DFT results

CaRu3SnGe in P-6m2 was studied in HSE (remark: doubtful; without LO-TO splitting), where its highest optical phonon frequency at Γ equals 283 cm^-1.
Mg3Zn2Te5 in I-4m2 was studied in HSE12s, where its calculated minimum direct band gap equals 2.674 eV.
Within LDA, LaInO in P4/nmm (remark: doubtful: it includes the strain energy of another functional's geometry) is found to have a ΔEf of -2.2 eV/atom.
Mn2Al3In in Fmmm was studied in HSE (remark: doubtful), where its volume per atom equals 19 Å3/atom.
CdMn2SnO6 in R3 was studied in r²SCAN, where its lowest optical phonon frequency at Γ (imaginary shown as negative) equals 120.7 cm^-1.
Within PET-OMat-S (machine-learned potential), Sr5Mg in P4/mmm is found to have an elastic constant C44 of 11.24 GPa, a VRH Poisson's ratio of 0.255, a longitudinal sound speed in the polycrystalline material of 2.988 km s⁻¹, a shear sound speed (polycrystalline) of 1.714 km s⁻¹ and a Debye temperature from elastic constants of 155.0 K.
Within RPA@r²SCAN, LaAuCu2 in R3m is found to have a ΔEf of -0.3 eV/atom.
BeAg2SnTe3Se in P1 was studied in r²SCAN, where its unit-cell parameter a equals 6.221 Å, its b equals 6.305 Å, its unit-cell parameter c equals 7.309 Å, its crystal density equals 5.801 g/cm3 and its average distance from each atom to its closest neighbor equals 2.478 Å.
Within GFN1-xTB (tight binding), GeSiC2 in P-6m2 (+1% [11-20] uniaxial strain) is found to have a calculated minimum direct band gap of 2.111 eV.
Within HSEsol, LiZrBi in P4/nmm is found to have a N(E) within ~0.2 eV of EF of 0.570 states/eV per atom.
RbO2Cl in Cmcm (same cell size and shape as CsO2Cl) was studied in HISS+SOC, where its calculated energy band gap equals 5.2 eV.
Within rVV10, 1T-niobium(IV) selenide is found to have a volume per atom of 23 Å3/atom. Experiment gives NbSe2 (P-6m2) a volume of 21.56 Å³/atom (diffraction).
Within GGA-PBEsol, YPdCdGe2 in I-4m2 is found to have an elastic constant C33 of 164.5 GPa, an elastic constant C44 of 49.57 GPa, a VRH Poisson's ratio of 0.312, a longitudinal sound speed in the polycrystalline material of 4.506 km s⁻¹, a shear sound speed (polycrystalline) of 2.353 km s⁻¹ and a Debye temperature from elastic constants of 294.0 K.
Within AM05, Sc2HfO2 in Immm (on the lattice of Sc2HfN2) is found to have a N(E) within ~0.2 eV of EF of 0.691 states/eV per atom.
BaBiSbO6 in P312 (same cell size and shape as BaBiAsO6) was studied in MN12-SX, where its calculated minimum direct band gap equals 4.024 eV.
Cd3ZnHgSe4Te in Cm was studied in MACE-MPA-0 (machine-learned potential), where its volume per atom equals 30 Å3/atom.
Within GGA-PBEsol, LuY2Cu in P4/mmm is found to have a Debye temperature from elastic constants of 224.3 K.
NbMo4Pt2Al in P-4m2 was studied in MACE-MPA-0 (machine-learned potential), where its elastic constant C44 equals 58.17 GPa, its VRH Poisson's ratio equals 0.380, its longitudinal sound speed in the polycrystalline material equals 5.828 km s⁻¹, its shear sound speed (polycrystalline) equals 2.565 km s⁻¹ and its Debye temperature from elastic constants equals 343.7 K.
Within r²SCAN-L, ZnSbSe in Pmn21 (remark: doubtful: it includes the strain energy of another functional's geometry) is found to have a ΔEf of -0.2 eV/atom.
2H-tungsten(IV) selenide (+2.25% (0001) biaxial strain) was studied in HSE06+D3(BJ), where its calculated energy band gap equals 1.2 eV. Measurements on unstrained WSe2 (2H, P63/mmc) find a band gap of 1.2 eV.
Within GGA-PBEsol, Zn5S4Se in Imm2 is found to have a calculated minimum direct band gap of 1.761 eV.
CaMg3H4As4 in P2 was studied in GGA-PBEsol, where its CBM effective mass equals 0.18 m₀.
Ba2ZrGeO6 in P4/mmm (same cell size and shape as Ba2ZrSnO6) was studied in GW (G0W0@PBEsol), where its calculated energy band gap equals 2.7 eV.
HfZrBi in I4/mmm was studied in r²SCAN (remark: without LO-TO splitting), where its highest optical phonon frequency at Γ equals 244 cm^-1.